First-principles data

r2SCAN predicts that W<sub>3</sub>Al (Cmcm) has a formation enthalpy of 0.00 eV per atom.
r2SCAN+U+rVV10 predicts that (NH<sub>4</sub>)<sub>2</sub>VOF<sub>4</sub>·H<sub>2</sub>O (P2<sub>1</sub>/c) has a formation enthalpy of -1.40 eV per atom.
r2SCAN+rVV10 gives Np(IO<sub>3</sub>)<sub>4</sub> (P4<sub>2</sub>/n) a formation enthalpy of -0.93 eV per atom.
r2SCAN predicts that Ag<sub>4</sub>Cl<sub>3</sub>F<sub>2</sub> (C2/c) has a formation enthalpy of -0.83 eV per atom.
r2SCAN+U gives Be<sub>2</sub>FeF<sub>6</sub> (C2/c) a formation enthalpy of -3.16 eV per atom.
r2SCAN+rVV10 predicts that tin ditelluride (I-42d) has a formation enthalpy of -0.13 eV per atom.
r2SCAN gives MnHf<sub>4</sub>N<sub>5</sub> (I4/m) a formation enthalpy of -1.68 eV per atom.
r2SCAN+rVV10 predicts that C<sub>6</sub>H<sub>16</sub>Cl<sub>2</sub>N<sub>12</sub>O (Cmc2<sub>1</sub>) has a formation enthalpy of -0.40 eV per atom.
r2SCAN predicts that SrIrPdAl<sub>2</sub> (P4/nmm) has a formation enthalpy of -0.78 eV per atom.
r2SCAN gives Fe4Ga (I4/m) a formation enthalpy of -0.04 eV per atom.
r2SCAN predicts that Ni<sub>6</sub>IrZn<sub>3</sub> (P2<sub>1</sub>/m) has a formation enthalpy of -0.13 eV per atom.
r2SCAN predicts that HfGa<sub>3</sub> (Pm-3m) has a formation enthalpy of -0.37 eV per atom. When HfGa3 (I4/mmm) is measured, the formation enthalpy is -0.439 eV per atom (give or take 0.028, by direct synthesis calorimetry).